Calculated properties

| Crystal | Symmetry | Case | Method | Remark | Result | measured |
|---|---|---|---|---|---|---|
| tetragonal AgAl2NiRu | I4mm | Al(Ag)^× defect, 25-atom cell | GGA-PBE | - | density of states N(E) averaged over approximately EF ± 0.4 eV 0.452 states/eV per atom | - |
| CuSe2 | Pnnm | - | PET-MAD-S 1.6 (machine-learned potential) | - | enthalpy of formation -0.14 eV per atom | formation enthalpy -43.1 kJ/mol (powder, 298.15 K, calorimetry) |
| ordered Ta0.5Nb0.5N | - | (010)-oriented film, about 12 Å thick (on the ordered crystal's own axes) | GGA-PBE | - | lattice constant a 3.204 Å; unit-cell edge length b 5.679 Å; average nearest-neighbor distance 2.027 Å; thickness d from the bottommost to the topmost atom 9.905 Å | - |
| Cu4Ni | - | (001)-oriented film, about 11 Å thick ({311} on the underlying cubic axes), with Ag for the outermost Cu | BLYP | - | density of states N(E) averaged over approximately EF ± 0.2 eV 0.464 states/eV per atom | - |
| ZnSnO3 | R32 | neutral O vacancy (site 1 of 2), 40-atom cell, from the pure elements | SevenNet-0+D3(BJ) (machine-learned potential) | - | formation enthalpy 3.78 eV | - |
| omega-Ti | - | (10-10)-oriented surface, 16.7 Å film | LDA | - | work function 3.88 eV | Ti (P63/mmc): work function 4.17 eV (photoelectric) |
| cubic CoIr3Sb4Ti4 | P-43m | - | PET-OMat-S (machine-learned potential) | - | shear modulus (VRH average) 58.01 GPa; Hill-averaged Young's modulus 154.3 GPa; highest zone-center phonon frequency of the computed cell 284.3 cm-1; E_mix (ref. TiCoSb and TiIrSb, both F-43m) 7.981 meV/atom; ν_VRH 0.330; longitudinal sound speed in the polycrystalline material 4.896 km s⁻¹ | - |
| Sn2S3Se | P-1 | neutral S interstitial, 24-atom cell, from the pure elements | SCAN | doubtful: it includes the strain energy of another functional's geometry | formation enthalpy 1.79 eV | - |
| 4H-CdI2 | - | Te(I) defect (site 1 of 2), 1 in 16 | PBE+D3(BJ) | doubtful | net magnetic moment of the simulation cell (spin only) 1 μB | - |
| monoclinic S3Sb2 | C2/m | Pb(Sb) defect (3-fold site), 1 in 12 | rev-vdW-DF2 | - | substitutional energy 0.12 eV | - |
| orthorhombic CoCu3 | Pmmm | - | BLYP | - | magnetization M 0.37 μB/atom | - |
| tetragonal Al2FeMn | P4/mmm | (110)-oriented surface, 6.1 Å film | GGA-PBEsol | - | surface energy γ 2.27 J/m^2 | - |
| rhombohedral AsCdPSn | R3m | - | GGA-PBEsol | - | lattice constant a 4.247 Å; length of lattice vector c 20.61 Å | - |
| trigonal MoN2Ta | P-3m1 | - | vdW-DF | - | density of states N(E) averaged over approximately EF ± 0.2 eV 0.404 states/eV per atom; Fermi-surface average of vF 5.978 10⁵ m/s | - |
| cubic perovskite CaO3Zr | - | Nb(Zr) defect, 25% Nb | GGA-PBE | doubtful | net magnetic moment of the simulation cell (spin only) 0.118 μB; maximum atom-resolved spin moment 0.052 μB | - |
| tetragonal Ir3V | I4/mmm | Au(Ir) defect (site 2 of 2), 1 in 24 | GGA-PBEsol | - | density of states N(E) averaged over approximately EF ± 0.4 eV 0.784 states/eV per atom | - |
| cubic Ag4LiMg3 | Im-3m | Ag(Mg)^× defect, 32-atom cell, from the pure elements | GGA-PBE | doubtful | formation enthalpy 0.40 eV | - |
| rhombohedral CGePb2 | R3m | (11-20)-oriented surface, 8.2 Å film | GGA-PBE | - | average nearest-neighbor distance 2.262 Å; z_max − z_min of the slab's atomic positions 6.285 Å; separation of the closest pair of atoms 1.947 Å | - |
| monoclinic Ge4S2SeTe | Pm | - | MS2 | doubtful: it includes the strain energy of another functional's geometry | enthalpy of formation -0.14 eV per atom | - |
| Rb4AgFeF8 | C2/m | - | GGA-PBEsol | not the ground state | lattice constant a 14.48 Å; unit-cell edge length b 4.233 Å; length of lattice vector c 8.797 Å | - |
| rock-salt HoS | - | (110)-oriented surface, 3.9 Å film | revPBE | doubtful | work function 2.82 eV | - |
| FeCo2NiB4 | Amm2 | neutral B vacancy (next to 2 B, 4 Co and 3 Ni), 24-atom cell, from the pure elements | SevenNet-l3i5 (machine-learned potential) | - | formation enthalpy 0.86 eV | - |
| ZrMoN2 | P-6m2 | neutral O interstitial, 32-atom cell, from the pure elements | r²SCAN | - | formation enthalpy -1.62 eV | - |
| monoclinic ordered AlP0.25As0.75 | Cm | - | GGA-PBE | - | mean separation ⟨d⟩ between arsenic and its 4 closest neighbors 2.474 Å | - |